DFT results

| Compound | Space group | System | Theory | Remark | Result | experiment |
|---|---|---|---|---|---|---|
| L12 AuCu3 | Pm-3m | - | PET-MAD-S 1.6 (machine-learned potential) | - | longitudinal speed of sound in a polycrystal 4.005 km/s; transverse speed of sound in a polycrystal 1.998 km/s; elastic Debye temperature 283.0 K | Debye temperature 284 K |
| SnGe2SiO8 | Cmm2 | - | MACE-MPA-0+D3(BJ) (machine-learned potential) | without LO-TO splitting | highest zone-center phonon 846 cm-1 | - |
| YGe2SbTe5 | P3m1 | - | rev-vdW-DF2 | - | hole mass (harmonic mean over directions) 0.152 m_e | - |
| CoGaSn | I4mm | - | PET-OMat-S (machine-learned potential) | without LO-TO splitting | highest zone-center phonon 182 cm-1 | - |
| YLaNa2O4 | C2/m | ε_[100] = -2%, uniaxial | r2SCAN | - | longest distance from La to its first shell of neighbours 2.438 Å; mean transverse strain 0.262 % | - |
| Sb2As2Se3Te3 | Pm | - | LDA | doubtful: it includes the strain energy of another functional's geometry | formation energy -0.1 eV/atom | - |
| WTaSi4 | C2/m | - | PBE | - | density of states within about 0.2 eV of the Fermi level 0.239 states/eV per atom | - |
| ZnCd2MgO4 | Pm | ε_[001] = +2%, uniaxial | PBEsol | - | hole mass (harmonic mean over directions) 0.352 m_e; energy relative to the unstrained cell 1.396 meV/atom; uniaxial stress, positive in tension 1.560 GPa | - |
| HfSnO4 | P21/m | - | PBEsol | - | density 8.637 g/cm³; mean distance to the nearest neighbour 2.040 Å; lattice constant a 5.440 Å; lattice constant b 3.454 Å; lattice constant c 7.530 Å; β of the conventional cell 101.0 ° | - |
| CrTiHf2N4 | P2/m | - | r2SCAN+rVV10 | - | theoretical band gap 0.0 eV | - |
| BiPbLi | F-43m | - | r2SCAN | - | lowest optical phonon at the zone centre (negative if imaginary) 85.34 cm⁻¹ | - |
| ScInN2 | Pmmm | - | revPBE | doubtful: it includes the strain energy of another functional's geometry | energy relative to the Pmm2 order -16.55 meV/atom | - |
| GaAg | R-3m | - | PBEsol | - | resistivity times mean free path, ρλ (along c) 10.18 10⁻¹⁶ Ω m² | - |
| GeSiCSn | Cm | at a pressure of 20 GPa | PBEsol | - | density of states within about 0.2 eV of the Fermi level 0.281 states/eV per atom | - |
| Al2Ga2In3P7 | R3m | under biaxial strain of -1.2% in the (10-10) plane | LDA | - | strain normal to the (10-10) plane 0.886 % | - |
| TiScN2 | Pmmn | ε_[010] = +1%, uniaxial | PET-MAD-S 1.6 (machine-learned potential) | - | volume 10 Å³/atom | - |
| ordered Ge0.25Si0.75O2 | P321 | under biaxial strain of +2% in the (0001) plane | rigid-ion Morse (force field) | doubtful | energy relative to the unstrained cell 6.170 meV/atom; mean in-plane stress, positive in tension 2.640 GPa | - |
| HgCdSeTe | R3m | under biaxial strain of +3% in the (0001) plane | Stillinger-Weber (force field) | - | volume 32 Å³/atom | - |
| MnIr | P4/mmm | under biaxial strain of -2.4% in the (001) plane | PBEsol | - | lattice constant a 2.600 Å; lattice constant c 3.643 Å; density 16.66 g/cm³; mean distance to the nearest neighbour 2.588 Å; shortest distance from Ir to its first shell of neighbours 2.588 Å; longest distance from Ir to its first shell of neighbours 2.600 Å | unstrained MnIr (P4/mmm): a = 2.726, c = 3.643 Å (diffraction) |
| MoNbTaP3 | R3 | - | r2SCAN | doubtful: it includes the strain energy of another functional's geometry | formation energy -0.9 eV/atom | - |
| Zn2CdMgO4 | P3m1 | - | PBEsol | - | lattice constant a 3.314 Å; lattice constant c 10.83 Å; density 5.341 g/cm³; mean distance to the nearest neighbour 1.991 Å; shortest distance from Mg to its first shell of neighbours 1.958 Å; longest distance from Mg to its first shell of neighbours 1.995 Å | - |
| 2H-ScCuO2 | P6_3/mmc | - | HSE06 | - | theoretical smallest direct gap 3.765 eV | ScCuO2 (3-layer polytype, R-3m): optical gap 3.88 eV (powder, UV-vis absorption spectra) |
| AgOsS3 | R3c | under biaxial strain of -2% in the (0001) plane | PBE | - | density of states within about 0.2 eV of the Fermi level 0.665 states/eV per atom; energy relative to the unstrained cell 5.733 meV/atom; mean in-plane stress, positive in tension -2.626 GPa | - |
| YLa5O9 | Cm | - | r2SCAN | - | theoretical band gap 4.3 eV | - |